Q: What does LDA give for MnCoSi [Pnma]?
A: The DOS near E_F (about ±0.4 eV) is 0.660 states/eV per atom, the spin polarisation in the vicinity of the Fermi level is -26.18 % and the maximum local spin moment is 3.012 Bohr magnetons.
When it is measured, the ordered moment is 2.6 μB (for Mn, 4.2 K, neutron diffraction).

Task: estimate the LDA result for Mn3Fe3Ge2 [Pmmm] (1 + 1 superlattice).
Answer: DOS near E_F (about ±0.4 eV) 1.055 states/eV per atom, spin polarisation in the vicinity of the Fermi level 23.56 % and maximum local spin moment 2.224 Bohr magnetons

Task: estimate the r2SCAN result for Heusler TiCo2Sn [Fm-3m].
Answer: DOS near E_F (about ±0.4 eV) 0.250 states/eV per atom, spin polarisation in the vicinity of the Fermi level 73.75 % and maximum local spin moment 1.242 Bohr magnetons
Experimentally, it has an ordered moment of 1.03 μB (for Co, Moment per Co).

Q: What does PBEsol give for CuNi [P-3m1] (4 + 4 superlattice)?
A: The DOS near E_F (about ±0.4 eV) is 1.016 states/eV per atom, the spin polarisation in the vicinity of the Fermi level is -49.47 % and the maximum local spin moment is 0.639 Bohr magnetons.

Q: What does TPSS give for rock-salt indium arsenide?
A: The DOS near E_F (about ±0.4 eV) is 0.534 states/eV per atom.

Task: estimate the MS0 result for Pt2CoNi2Al3 [R3m].
Answer: DOS near E_F (about ±0.4 eV) 0.826 states/eV per atom, spin polarisation in the vicinity of the Fermi level -36.19 % and maximum local spin moment 1.852 Bohr magnetons

Task: estimate the r2SCAN result for CuNiAlB2 [Cmmm] (1 + 1 superlattice).
Answer: DOS near E_F (about ±0.4 eV) 0.260 states/eV per atom

Q: What does PBEsol give for Ni2MnFe [Pmma] (2 + 2 superlattice) (remark: not the ground state)?
A: The DOS near E_F (about ±0.4 eV) is 1.163 states/eV per atom, the spin polarisation in the vicinity of the Fermi level is 14.30 %, the Hill-averaged shear modulus G_H is 116.4 GPa, the Hill-averaged Young's modulus is 296.5 GPa, the maximum local spin moment is 2.451 Bohr magnetons and the Poisson's ratio from the Hill-averaged bulk and shear moduli is 0.273.

Task: estimate the PBEsol result for Lu2NAs [R-3m].
Answer: DOS near E_F (about ±0.4 eV) 0.224 states/eV per atom

Q: What does r2SCAN give for Co2Ni2SnSi [Pmc21] (1 + 1 superlattice) (remark: doubtful: the average over energy may be far from the value at the Fermi level itself, and can even change the other way)?
A: The DOS near E_F (about ±0.4 eV) is 0.516 states/eV per atom.

Task: estimate the r2SCAN result for NiB (nickel monoboride) [Cmcm].
Answer: DOS near E_F (about ±0.4 eV) 0.292 states/eV per atom, Hill-averaged shear modulus G_H 122.2 GPa, Hill-averaged Young's modulus 319.6 GPa, Poisson's ratio from the Hill-averaged bulk and shear moduli 0.308, longitudinal sound velocity v_l (polycrystalline) 7.762 km s⁻¹ and speed of sound (shear waves, polycrystal) 4.089 km s⁻¹

Task: estimate the r2SCAN result for Y2Ag2SiGe [P-3m1] (2 + 2 superlattice) (remark: doubtful: the k-mesh, or the interpolation on it, may be too coarse).
Answer: DOS near E_F (about ±0.4 eV) 0.305 states/eV per atom